RPBE gives LaLuO2Cl2 [Imma] (remark: doubtful: the cell and its end members may not have kept one structure) an energy of mixing from LaOCl and LuOCl in the P4/nmm structure of 22.68 meV/atom.

PET-MAD-S 1.6 (machine-learned potential) predicts that B2 rhodium aluminide has a formation energy of -1.17 eV/atom. Measurements on RhAl (Pm-3m) find a formation enthalpy of -212.7 kJ/mol, or -1.102 eV/atom (powder, direct synthesis calorimetry).

PBEsol gives rhombohedral Ti2NO [R-3m, rhombohedral] a density of states within about 0.4 eV of the Fermi level of 0.406 states/eV per atom.

r2SCAN gives rock-salt niobium monocarbide [Fm-3m, cubic] (remark: doubtful: it includes the strain energy of another functional's geometry) a formation energy of -0.70 eV/atom. Experimentally, it has a formation enthalpy of -33.6 kcal/mol, or -0.729 eV/atom (cubic).